DFT results

Formula, Symmetry, System, Method, Cell volume per atom [Å^3/atom], measured
Zn2PbPSb, No. 99, external pressure of 4 GPa, PW91, 23.8, -
ordered Ba0.5Sr0.5ZrO3, No. 160, -, MACE-MPA-0 (machine-learned potential), 15.1, -
B1 HfC, -, "(001) biaxial strain, ε = +1%", RPBE, 13.0, -
C15 Laves phase Pd2Ba, -, "(001) biaxial strain, ε = +0.8%", RPBE, 23.0, -
NiAl2, P-3m1, -, DFT (PBE), 13.9, -
CdI2-type HfSe2, -, -, r2SCAN+D3(BJ), 25.2, -
cubic ZrBaO3, -, -, DFT (PBEsol), 14.6, volume 14.73 Å³/atom (diffraction)
Al3Hf3C5, No. 194, external pressure of 4 GPa, SevenNet-0 (machine-learned potential), 11.8, -
VTiSi4, No. 38, under uniaxial strain of +3% in the [001] direction, DFT (PBE), 14.0, -
Ti2ZrN3, No. 71, "(001) biaxial strain, ε = -3%", MACE-MPA-0 (machine-learned potential), 10.2, -
Pb2Sn2TeSSe2, P4/mmm, -, r2SCAN meta-GGA, 29.2, -
ordered Cd0.5Zn0.5O, No. 156, "(0001) biaxial strain, ε = -1%", DFT-LDA, 13.3, -
CaMo6S8, No. 148, under uniaxial strain of +0.8% in the [0001] direction, PET-OMat-S (machine-learned potential), 18.8, -
NiO, No. 131, under uniaxial strain of +2% in the [100] direction, DFT (PBEsol), 9.7, unstrained NiO (Fm-3m): volume 9.08 Å³/atom (diffraction)
ordered TiSi0.875Ge0.125, No. 10, under uniaxial strain of +1.2% in the [100] direction, DFT (PBE), 14.9, -
PbCaZrSnO6, F-43m, -, SevenNet-l3i5 (machine-learned potential), 14.2, -
Mo3NbS8, No. 25, "(010) biaxial strain, ε = -2.4%", PBE+D3(BJ), 16.8, -
AlScCu2O4, No. 12, -, r2SCAN meta-GGA, 11.4, -
In3GaScN5, R3m, -, PET-OMat-S (machine-learned potential), 15.0, -
Ga3Mn10As3, No. 189, -, DFT (PBE), 13.8, -
Ta2O5, I4/mmm, -, MACE-MPA-0 (machine-learned potential), 19.0, Ta2O5 (Pmmm): volume 12.73 Å³/atom (diffraction)
Co3NiIn2, Amm2, -, DFT (PBEsol), 13.4, -
B11 CuTi, -, -, DFT (PBE), 14.5, volume 14.22 Å³/atom (diffraction)
CdGeAs2, Aem2, +1.6% biaxial strain in the (100) plane, DFT (PBEsol), 25.7, -